| crystal | symmetry | experiment | functional | result |
|---|---|---|---|---|
| InGaAlN3 | Cm | - | GGA-PBEsol | shear modulus (Hill average) 88.07 GPa; Young's modulus (Hill average) 225.8 GPa; Poisson's ratio (Hill average) 0.282; Vickers hardness (empirical estimate) 13.30 GPa; longitudinal speed of sound in a polycrystal 7.116 km/s |
| YScIr4 | F-43m | - | PET-OMat-S (machine-learned potential) | shear modulus (Hill average) 87.95 GPa; Young's modulus (Hill average) 230.5 GPa; elastic constant C11 289.9 GPa; elastic constant C12 158.8 GPa; elastic constant C44 107.0 GPa |
| ScCrInC | P-6m2 | - | PET-OMat-S (machine-learned potential) | shear modulus (Hill average) 59.99 GPa; Young's modulus (Hill average) 148.5 GPa; elastic constant C11 187.3 GPa; elastic constant C12 74.24 GPa; elastic constant C13 34.66 GPa; elastic constant C33 189.2 GPa |
| Ba2ZrPbO6 | P4/mmm | - | GGA-PBEsol | shear modulus (Hill average) 81.98 GPa; Young's modulus (Hill average) 206.2 GPa; elastic constant C11 276.8 GPa; elastic constant C12 74.24 GPa; elastic constant C13 75.11 GPa |
| MgCdGe2O6 | R3 | - | PET-OMAD-S (machine-learned potential) | shear modulus (Hill average) 73.02 GPa; Young's modulus (Hill average) 190.7 GPa; elastic constant C11 326.6 GPa; elastic constant C12 142.9 GPa; elastic constant C13 85.08 GPa; elastic constant C33 232.8 GPa |
| ordered Ge0.5Sn0.5O2 | Cmmm | - | MACE-MPA-0 (machine-learned potential) | shear modulus (Hill average) 103.2 GPa; Young's modulus (Hill average) 262.2 GPa |
| HfMoN2 | P-3m1 | - | PET-OMat-S (machine-learned potential) | shear modulus (Hill average) 154.9 GPa; Young's modulus (Hill average) 390.8 GPa; elastic constant C11 411.0 GPa; elastic constant C12 114.3 GPa; elastic constant C13 237.7 GPa; elastic constant C33 573.5 GPa |
| HgZnSiSe4 | I-4 | - | PET-OMAD-S (machine-learned potential) | shear modulus (Hill average) 17.52 GPa; Young's modulus (Hill average) 45.08 GPa; elastic constant C11 51.78 GPa; elastic constant C12 19.56 GPa; elastic constant C13 31.41 GPa; elastic constant C33 50.74 GPa |
| Cd2AsI | P3m1 | - | r2SCAN+rVV10 | shear modulus (Hill average) 8.49 GPa; Young's modulus (Hill average) 23.24 GPa; elastic constant C11 63.56 GPa; elastic constant C12 36.93 GPa; elastic constant C13 11.14 GPa |
| rock-salt germanium monosulfide | - | - | MACE-MPA-0 (machine-learned potential) | shear modulus (Hill average) 32.21 GPa; Young's modulus (Hill average) 83.94 GPa; elastic constant C11 156.3 GPa; elastic constant C12 28.44 GPa; elastic constant C44 19.58 GPa |
| SRO | C2/m | SrRuO3 (Pnma): shear modulus 60.1 GPa (sound velocities), Young's modulus 161 GPa (sound velocities), Poisson's ratio 0.343 (polycrystal, 97% dense, ultrasonic pulse-echo), longitudinal speed of sound 6.312 km/s (polycrystal, 295 K, experimental column of Table IV), transverse speed of sound 3.08 km/s (at 97% of the theoretical density, at room temperature, by ultrasonic pulse-echo, on a sintered polycrystal), Debye temperature 448 K (polycrystal, from elastic constants, speeds of sound) | MACE-MPA-0 (machine-learned potential) | shear modulus (Hill average) 16.46 GPa; Young's modulus (Hill average) 47.12 GPa; Poisson's ratio (Hill average) 0.431; longitudinal speed of sound in a polycrystal 4.797 km/s; transverse speed of sound in a polycrystal 1.665 km/s; elastic Debye temperature 238.2 K |
| cubic magnesium stannide | - | shear modulus 34.2 GPa (single crystal, isotropic average of measured single-crystal elastic constants), C11 82.4 GPa (sound velocities), C12 20.8 GPa, C44 36.6 GPa (sound velocities) | r²SCAN | shear modulus (Hill average) 36.72 GPa; Young's modulus (Hill average) 87.26 GPa; elastic constant C11 89.29 GPa; elastic constant C12 25.34 GPa; elastic constant C44 40.27 GPa |